Computed values

We ran PBE+U on TmGd2Ru (Pnma) and found that its volume is 27.0 Å³/atom.
We ran DFT (PBE) on wurtzite ZnS (No. 186) (remark: doubtful) and found that its mean electron effective mass is 0.18 m_e. In experiments on it, the electron mass is 0.28 m_e (experimental value quoted from Madelung's 1992 compilation).
When NbTiGe$_2$Si$_2$ (No. 22) is calculated with vdW-DF, the density of states within about 0.2 eV of the Fermi level is 0.345 states/eV per atom.
When ordered Nb$_{0.75}$Ta$_{0.25}$O$_2$ (No. 21) is calculated with DFT (PBEsol), the volume is 11.7 Å³/atom.
When HgFeAl4Se8 (F-43m) is calculated with DFT (PBEsol), the density is 5.430 g/cm³, the mean distance to the nearest neighbour is 2.508 Å, the lattice constant a is 10.68 Å and the mean distance from the Se site to its 4 nearest neighbours is 2.549 Å.
When TiSiO$_4$ (No. 5) is calculated with MACE-MPA-0 (machine-learned potential) (remark: without LO-TO splitting), the highest zone-center phonon frequency is 1099 cm-1.
When C5SnN8 (I-4) (at 6 GPa) is calculated with DFT (PBEsol), the calculated band gap is 1.11 eV.
When In$_3$Ga$_2$N$_4$As (No. 44) is calculated with MACE-MPA-0 (machine-learned potential), the formation energy is -0.09 eV/atom.
When NiMgKO$_6$I (No. 149) (+2.4% biaxial strain in the (0001) plane) is calculated with r2SCAN meta-GGA, the net magnetic moment is 0.20 μB/atom.
When a sheet of SbAsSeTe2 is calculated with DFT (PBE), the calculated smallest direct gap is 0.899 eV.
We ran MACE-MPA-0 (machine-learned potential) on ordered ZnIn$_{0.5}$Ga$_{1.5}$O$_4$ (No. 166) and found that its shear modulus (Hill average) is 69.00 GPa, its Young's modulus (Hill average) is 180.8 GPa, its elastic constant C11 is 262.3 GPa, its elastic constant C12 is 114.9 GPa, its elastic constant C13 is 97.30 GPa and its elastic constant C33 is 285.7 GPa.
We ran DFT (PBE) on OsCa$_2$H$_6$ (No. 225) (+2% biaxial strain in the (110) plane) and found that its energy relative to the unstrained cell is 2.983 meV/atom and its mean in-plane stress, positive in tension is 2.381 GPa.
We ran r2SCAN+rVV10 on ordered AlTe$_{0.5}$Se$_{0.5}$ (No. 160) and found that its hole mass (harmonic mean over directions) is 0.419 m_e.
When MoV$_2$TaCN$_3$ (No. 156) is calculated with DFT (PBE), the volume is 9.7 Å³/atom.
When LuRbAsI (No. 160) (at 1 GPa) is calculated with MACE-MPA-0 (machine-learned potential), the volume is 33.3 Å³/atom.
When Pb3C2Ge (Cm) is calculated with PET-OMat-S (machine-learned potential), the shear modulus (Hill average) is 29.80 GPa, the Young's modulus (Hill average) is 76.33 GPa, the Poisson's ratio (Hill average) is 0.281, the longitudinal speed of sound in a polycrystal is 3.387 km/s, the transverse speed of sound in a polycrystal is 1.869 km/s and the elastic Debye temperature is 217.1 K.
We ran HSEsol on a 2D form of ordered Sn$_{0.5}$Ge$_{0.5}$Se (+2.4% biaxial strain in its plane) and found that its ionization energy is 5.44 eV.
When ordered MoSe$_{1.5}$Te$_{0.5}$ (No. 156) is calculated with DFT-LDA, the mean electron effective mass is 0.50 m_e.
We ran DFT-LDA on VTaSi$_4$ (No. 3) (+2% biaxial strain in the (100) plane) and found that its longest distance from Si to its first shell of neighbours is 3.279 Å and its strain normal to the (100) plane is -0.766 %.
We ran PET-OMAD-S (machine-learned potential) on Ti$_2$ZrBa$_3$O$_9$ (No. 65) (+1.6% uniaxial strain along [100]) and found that its energy relative to the unstrained cell is 2.658 meV/atom and its uniaxial stress, positive in tension is 3.992 GPa.
When Co2NiSi6 (Immm) is calculated with DFT (PBE), the density of states within about 0.2 eV of the Fermi level is 0.244 states/eV per atom.
We ran MACE-MPA-0 (machine-learned potential) on h-FeYO$_3$ (No. 194) (+3% biaxial strain in the (0001) plane) (remark: not the ground state) and found that its volume is 13.5 Å³/atom. In experiments on unstrained FeYO3 (Pnma), the volume is 11.19 Å³/atom (diffraction).
When ordered Ti$_{0.5}$Zr$_{0.5}$O$_2$ (No. 166) (at 6 GPa) is calculated with DFT (PBE), the mean electron effective mass is 0.96 m_e.
When Ni$_3$Mo$_2$P (No. 194) (-2.25% biaxial strain in the (10-10) plane) is calculated with DFT-LDA, the density of states within about 0.4 eV of the Fermi level is 0.816 states/eV per atom.